{"formula": "rhombohedral Ca₂HgO₃", "sg": "R3̄m", "xc": "HSE06", "cell volume per atom [Å³ per atom]": 16.0}
{"formula": "tetragonal antimony oxysulfide", "sg": "P4/nmm", "xc": "vdW-DF-cx", "cell volume per atom [Å³ per atom]": 19.8, "measured": "Sb2OS2 (P-1): volume 21.36 Å³/atom (diffraction)"}